Formula  Space group  Method  Remark  Highest-frequency Γ mode without LO–TO splitting [1/cm]  experiment
FrRb2TaO4  I-42m  r2SCAN meta-GGA  without LO-TO splitting  831  -
PtZn3  Pmm2, no. 25  DFT (PBEsol)  without LO-TO splitting  222  -
LaAuGa6  P4/mmm, no. 123  PET-OMAD-S (machine-learned potential)  without LO-TO splitting  248  -
HSF  P2_12_12_1, no. 19  r²SCAN+D3(BJ)  doubtful: it relaxed to a cell whose proportions differ from the given one's by over 8%; without LO-TO splitting  2677  -
α-N  Pa-3  rev-vdW-DF2  without LO-TO splitting  2325  highest zone-centre phonon = 2328 cm⁻¹ (Raman)
BeMg4S4Te  R3m  r2SCAN meta-GGA  without LO-TO splitting  602  -
In4AlPSb4  R3m, no. 160  PET-OMat-S (machine-learned potential)  without LO-TO splitting  299  -
NbWS3Te  P3m1, no. 156  rVV10  without LO-TO splitting  372  -